Simulation summary

- CaCl2-type platinum(IV) oxide(110), 9.5 Å film: HSE12 theoretical band gap 0.00 eV [measured: PtO2 (P-3m1): band gap 1.3 eV (film, optical)]
- tetragonal Ti4CoBi2(101) in I4/mcm, 4.4 Å film: HSEsol (remark: doubtful) theoretical band gap 0.26 eV
- Ti4C2PSe in P-6m2, (11-20) surface, 6.4 Å film: hybrid DFT (HSE06) theoretical band gap 0.00 eV
- cubic PtBiS(001) in P2_13, 12.6 Å film: hybrid DFT (HSE06) (remark: doubtful) theoretical band gap 0.20 eV
- SiS in Cmc21: TPSSh (remark: doubtful: a label or description may not fit the structure that was computed) theoretical band gap 0.71 eV
- triclinic Cu2ZnSiTe4 in P1: hybrid DFT (HSE06) theoretical band gap 0.99 eV [measured: Cu2ZnSiTe4 (stannite, I-42m): band gap 1.47 eV (300 K, direct)]
- Sr2Pt2In in C2/c, (100) surface, 14.9 Å film: hybrid DFT (HSE06) theoretical band gap 0.00 eV
- rhombohedral Pd2CuSn4 in R-3m: SOGGA theoretical band gap 0.00 eV